{"compound": "Mg4As2Se", "space_group": "P-6m2", "method": "revPBE+D3(BJ)", "remark": "without LO-TO splitting", "ω_max(Γ) [cm-1]": 436}
{"compound": "β-InSe", "experiment": "highest zone-centre phonon 227 cm⁻¹ (micro-Raman at room temperature)", "method": "PBE+D4", "remark": "without LO-TO splitting", "ω_max(Γ) [cm-1]": 226}
{"compound": "GaAlAsSb", "space_group": "Pmm2", "method": "PET-MAD-S 1.6 (machine-learned potential)", "remark": "without LO-TO splitting", "ω_max(Γ) [cm-1]": 346}
{"compound": "rock-salt TiN", "space_group": "Fm-3m", "system": "uniaxially strained by +0.75% along [110]", "method": "PET-OMAD-S (machine-learned potential)", "remark": "without LO-TO splitting", "ω_max(Γ) [cm-1]": 538}
{"compound": "LaYAl2O6", "space_group": "P-3m1", "method": "GGA-PBEsol", "remark": "without LO-TO splitting", "ω_max(Γ) [cm-1]": 874}
{"compound": "NiCuAl5", "space_group": "R3m", "method": "EAM (force field)", "remark": "without LO-TO splitting", "ω_max(Γ) [cm-1]": 292}
{"compound": "In4TeSeS2", "space_group": "P3m1", "method": "PBE+D3(BJ)", "remark": "without LO-TO splitting", "ω_max(Γ) [cm-1]": 259}
{"compound": "Al4P2BiSb", "space_group": "Pmm2", "system": "uniaxially strained by +1.2% along [010]", "method": "GGA-PBEsol", "remark": "without LO-TO splitting", "ω_max(Γ) [cm-1]": 376}
{"compound": "PbCdI4", "space_group": "P3m1", "system": "+3.6% (0001) biaxial strain", "method": "DFT-LDA", "remark": "without LO-TO splitting", "ω_max(Γ) [cm-1]": 132}
{"compound": "GdPd2P2", "space_group": "I4/mmm", "method": "GGA-PBE", "remark": "without LO-TO splitting", "ω_max(Γ) [cm-1]": 435}
{"compound": "MgZnO2", "space_group": "P3m1", "system": "+0.5% (0001) biaxial strain", "method": "GGA-PBE", "remark": "without LO-TO splitting", "ω_max(Γ) [cm-1]": 512}
{"compound": "Ta2NbP3", "space_group": "P-3m1", "method": "PET-OMat-S (machine-learned potential)", "remark": "without LO-TO splitting", "ω_max(Γ) [cm-1]": 359}
{"compound": "beta-NiAl", "system": "-1.5% (001) biaxial strain", "method": "EAM (force field)", "remark": "without LO-TO splitting", "ω_max(Γ) [cm-1]": 332}
{"compound": "ScAlGa2N4", "space_group": "R3m", "method": "MACE-MPA-0 (machine-learned potential)", "remark": "without LO-TO splitting", "ω_max(Γ) [cm-1]": 684}
{"compound": "lonsdaleite (C)", "space_group": "P6_3/mmc", "system": "-2% (0001) biaxial strain", "experiment": "unstrained C (diamond, Fd-3m): highest zone-centre phonon 1332 cm⁻¹ (single crystal, T2g, Raman)", "method": "SCC-DFTB (tight binding)", "remark": "without LO-TO splitting", "ω_max(Γ) [cm-1]": 1552}
{"compound": "Hg2SSe", "space_group": "P3m1", "method": "GGA-PBE", "remark": "without LO-TO splitting", "ω_max(Γ) [cm-1]": 225}